According to HSE12, UPdSb2 (space group P4/nmm) has a mean density of states in a window of roughly ±0.4 eV centred on EF of 0.342 states/eV per atom and a maximum local spin moment of 2.000 Bohr magnetons. At the rVV10 level, C2H6N10S2 (space group No. 2) (under an applied pressure of 1.5 GPa) (remark: without LO-TO splitting) shows a highest optical phonon frequency at Γ of 3014 1/cm. According to GGA-PBEsol, Ag3NO3Se (space group No. 161) (under uniaxial strain of +1.5% in the [1-100] direction) has an atomic volume of 15 Å³ per atom. According to GGA-PBEsol, CuAl2O4 (space group No. 227) (under an applied pressure of 9 GPa) has a mean density of states in a window of roughly ±0.4 eV centred on EF of 0.478 states/eV per atom, an electron spin polarization in an energy window around EF of -68.39 % and a maximum local spin moment of 0.640 Bohr magnetons. According to DFT-LDA, SrAuBi (space group No. 194) has an atomic volume of 28 Å³ per atom. In experiments on it, the volume is 28.80 Å³/atom (diffraction). At the r²SCAN level, ordered Hg0.6Zn0.4S (space group No. 119) shows a theoretical density of 6.368 g cm⁻³, an average nearest-neighbor distance ⟨dNN⟩ of 2.437 angstrom, a lattice constant a of 4.005 angstrom, a cell parameter along the c axis of 29.04 angstrom and an average distance from the Hg site to its 4 nearest neighbors of 2.557 angstrom. According to MACE-MPA-0 (machine-learned potential), RuCo3NiAg3 (space group No. 1) (P1 ordering, 53% unlike pairs) has an atomic volume of 14 Å³ per atom. At the HSE level, WTiSiC3 (space group No. 156) shows a formation energy per atom of 0.1 eV atom⁻¹. At the HSE level, Bi-IV (space group No. 64) shows an atomic volume of 32 Å³ per atom. In experiments on Bi (R-3m), the volume is 35.07 Å³/atom (78 K, diffraction). According to r2SCAN+D3(BJ), C3H9ISn (space group No. 11) has an average distance from the I site to the atoms in its nearest-neighbour shell of 2.787 angstrom. At the PET-OMAD-S (machine-learned potential) level, SnCdSe2 (space group No. 123) shows a formation energy per atom of -0.5 eV atom⁻¹. According to vdW-DF-cx, Nb6MoRu (space group No. 65) has a mean density of states in a window of roughly ±0.4 eV centred on EF of 0.759 states/eV per atom.